Calculated properties

* rubidium potassium cadmium chloride (RbKCdCl4) [I4mm, #107]: hybrid DFT (HSE06) computed minimum direct band gap 5.06 eV, computed SOC-corrected band gap 4.62 eV
* Rb2KAu3Bi2 [R-3m]: hybrid DFT (HSE06) computed minimum direct band gap 1.65 eV, computed SOC-corrected band gap 1.16 eV, computed direct band gap with SOC 1.29 eV
* C20H17N3O3 [P1, #1]: hybrid DFT (HSE06) computed minimum direct band gap 4.17 eV, computed SOC-corrected band gap 4.16 eV
* thallium europium molybdenum oxide (TlEuMo2O8) [Pbcn, #60]: hybrid DFT (HSE06) computed minimum direct band gap 2.69 eV
* KBiP2S7 [P21/c]: hybrid DFT (HSE06) computed minimum direct band gap 3.27 eV, computed SOC-corrected band gap 2.51 eV, computed direct band gap with SOC 2.55 eV
* Sb(SO4)(OH)·H2O [P21/c, #14]: r2SCAN+rVV10 computed minimum direct band gap 5.08 eV, computed SOC-corrected band gap 5.00 eV
* RbMnI2Br [I4cm, #108]: hybrid DFT (HSE06) computed minimum direct band gap 3.75 eV, computed SOC-corrected band gap 3.44 eV
* strontium europium palladium oxide (SrEu2PdO5) [P4/mbm, #127]: DFT (r2SCAN) computed minimum direct band gap 0.05 eV
* potassium lead uranium selenide (K2Pb2USe6) [C2/m, #12]: hybrid DFT (HSE06) computed minimum direct band gap 1.78 eV, computed SOC-corrected band gap 1.47 eV, computed direct band gap with SOC 1.52 eV
* MnIn(BO3)2 [P-1]: hybrid DFT (HSE06) computed minimum direct band gap 3.25 eV
* Se2O5 [P21/c]: GW (G₀W₀@r2SCAN) computed minimum direct band gap 5.75 eV, Z factor at the valence band edge 0.76, Z(CBM) 0.80, computed SOC-corrected band gap 5.74 eV, computed direct band gap with SOC 5.74 eV
* thallium cerium copper fluoride (TlCeCu2F8) [I422, #97]: hybrid DFT (HSE06) computed minimum direct band gap 1.92 eV
* ErFeO3 orthoferrite: hybrid DFT (HSE06) (remark: 4f levels left out) computed minimum direct band gap 3.66 eV [experimental value: ErFeO3 (Pnma): band gap 2.1 eV (nanostructure)]
* Ba3As2O6 [P-1, #2]: hybrid DFT (HSE06) computed minimum direct band gap 4.63 eV, computed SOC-corrected band gap 4.58 eV
* KCu(HSeO3)2Br [P2/c, #13]: hybrid DFT (HSE06) computed minimum direct band gap 3.37 eV
* C18H8BrClF2O3 [P-1, #2]: hybrid DFT (HSE06) computed minimum direct band gap 2.89 eV, computed SOC-corrected band gap 2.89 eV